{"compound": "C4H12I6O4Ta2", "space_group": "P-1", "method": "r²SCAN+D3(BJ)", "volume [Å³ per atom]": 17.3}
{"compound": "K2SrPbSn2O7", "space_group": "P3", "method": "r2SCAN", "volume [Å³ per atom]": 20.6}
{"compound": "Hf4AuCuC2", "space_group": "P-6m2", "method": "PBEsol", "volume [Å³ per atom]": 15.4}
{"compound": "Fe2P-type Pt2Ge", "space_group": "P-62m", "method": "LDA", "volume [Å³ per atom]": 14.9}
{"compound": "Li2CdGeS3Te", "space_group": "Cm", "method": "MACE-MPA-0 (machine-learned potential)", "volume [Å³ per atom]": 24.1}
{"compound": "Ni3PtAu2Cu9", "space_group": "Cm", "method": "PBEsol", "volume [Å³ per atom]": 12.4}
{"compound": "alpha-Sn", "method": "PBEsol", "volume [Å³ per atom]": 35.0, "measured": "volume 34.19 Å³/atom (diffraction)"}
{"compound": "Cs4AuH3", "space_group": "Fmmm", "method": "PBEsol", "volume [Å³ per atom]": 34.8}
{"compound": "Ga4P2AsSb", "space_group": "P3m1", "system": "(0001) plane strained biaxially by +3%", "method": "r2SCAN", "volume [Å³ per atom]": 24.0}
{"compound": "C18H4F4N4Te4", "space_group": "P-1", "method": "rVV10", "volume [Å³ per atom]": 13.8}
{"compound": "Zr2PtPd3Si4", "space_group": "P-4m2", "method": "vdW-DF2", "volume [Å³ per atom]": 17.7}
{"compound": "ScGeIO6", "space_group": "P312", "method": "r2SCAN", "remark": "doubtful: the cell's symmetry or starting geometry may have kept it from a lower structure", "volume [Å³ per atom]": 13.0}
{"compound": "FePtAl2", "space_group": "P4/mmm", "method": "SevenNet-0 (machine-learned potential)", "volume [Å³ per atom]": 13.0}
{"compound": "SnPbGe2", "space_group": "Cc", "method": "SevenNet-0 (machine-learned potential)", "volume [Å³ per atom]": 32.0}
{"compound": "Hf2NbVN4", "space_group": "P-1", "system": "P-1 order with 80% unlike pairs", "method": "PET-MAD-S 1.6 (machine-learned potential)", "volume [Å³ per atom]": 10.8}
{"compound": "Zr5Ni4Al", "space_group": "P4/m", "system": "-0.8% [110] uniaxial strain", "method": "MACE-MPA-0 (machine-learned potential)", "volume [Å³ per atom]": 17.2}
{"compound": "Co2IrNi2Al5", "space_group": "Amm2", "method": "PBEsol", "volume [Å³ per atom]": 12.0}
{"compound": "Rb2SeCl4Br2", "space_group": "I4/mmm", "method": "r2SCAN", "volume [Å³ per atom]": 30.0}
{"compound": "Hf3NbCN3", "space_group": "Amm2", "system": "(001) plane strained biaxially by -1%", "method": "PET-OMAD-S (machine-learned potential)", "volume [Å³ per atom]": 11.2}
{"compound": "K2N2Cl", "space_group": "C2/m", "method": "r2SCAN", "volume [Å³ per atom]": 23.4}
{"compound": "HfZr2TiO8", "space_group": "C222", "system": "(010) plane strained biaxially by -3%", "method": "MACE-MPA-0 (machine-learned potential)", "volume [Å³ per atom]": 13.7}
{"compound": "MnRh2In", "space_group": "P4/mmm", "system": "(001) plane strained biaxially by -1%", "method": "SevenNet-0 (machine-learned potential)", "volume [Å³ per atom]": 15.5}
{"compound": "ordered ScP0.5As0.5", "space_group": "P63/mmc", "method": "optB88-vdW", "volume [Å³ per atom]": 19.9}
{"compound": "rhombohedral V2O3", "system": "under an applied pressure of 6 GPa", "method": "PBEsol", "remark": "doubtful", "volume [Å³ per atom]": 9.2, "measured": "V2O3 (R-3c) at ambient pressure: volume 9.91 Å³/atom (diffraction)"}
{"compound": "AgSi2Bi2As", "space_group": "Cc", "method": "PET-OMat-S (machine-learned potential)", "volume [Å³ per atom]": 29.0}
{"compound": "SrMgZnSi2", "space_group": "I-4m2", "method": "PBEsol", "volume [Å³ per atom]": 20.2}
{"compound": "HgSnZn2Te4", "space_group": "C2/m", "method": "PBEsol", "volume [Å³ per atom]": 25.5}
{"compound": "ScOBr", "space_group": "Pmmn", "method": "LDA", "volume [Å³ per atom]": 19.0, "measured": "volume 20.36 Å³/atom (293 K, diffraction)"}
{"compound": "Ni3Cd", "space_group": "Pmm2", "method": "LDA", "volume [Å³ per atom]": 12.0}
{"compound": "C12H14N4O6Zn", "space_group": "P-1", "system": "at 0.5 GPa", "method": "HSE06+D3(BJ)", "volume [Å³ per atom]": 9.3, "measured": "C12H14N4O6Zn (P-1) at ambient pressure: volume 9.92 Å³/atom (293 K, diffraction)"}
{"compound": "AuGe4", "space_group": "Ccce", "system": "(010) plane strained biaxially by -1.2%", "method": "PBEsol", "volume [Å³ per atom]": 18.5}
{"compound": "Cu2CaGeSe4", "space_group": "I-42m", "method": "SOGGA", "volume [Å³ per atom]": 23.1}